Simulation summary

YFeCo in Imma / DFT-r2SCAN / cell volume per atom 16.1 Å³ per atom
Rb2P2S6 in Immm / DFT-r2SCAN / cell volume per atom 28.3 Å³ per atom
Ba2NdRuO6 in C2/m / r²SCAN+rVV10 / cell volume per atom 15.2 Å³ per atom
perovskite KVF3 in Pm-3m / r²SCAN+U / cell volume per atom 14.2 Å³ per atom [experiment: volume 14.10 Å³/atom (diffraction)]
ZnBeTe2 in I-42d / DFT-r2SCAN / cell volume per atom 25.4 Å³ per atom
CrAl4 in Im-3m / DFT-r2SCAN / cell volume per atom 18.2 Å³ per atom
indium trifluoride in R-3c / DFT-r2SCAN / cell volume per atom 14.8 Å³ per atom [experiment: volume 15.19 Å³/atom (diffraction)]
MgPt3Ga2 in P6_3/mmc / DFT-r2SCAN / cell volume per atom 15.7 Å³ per atom
urea (carbamide) in P-42_1m / r²SCAN+rVV10 / cell volume per atom 8.7 Å³ per atom [experiment: volume 9.11 Å³/atom (293 K, diffraction)]
ZnV3O7 in Pnma / r²SCAN+U / cell volume per atom 12.2 Å³ per atom
Cu2InAlS4 in I-4 / DFT-HSE06 / cell volume per atom 20.1 Å³ per atom
wurtzite aluminium nitride in P6_3mc / DFT-r2SCAN / cell volume per atom 10.4 Å³ per atom [experiment: volume 10.43 Å³/atom (diffraction)]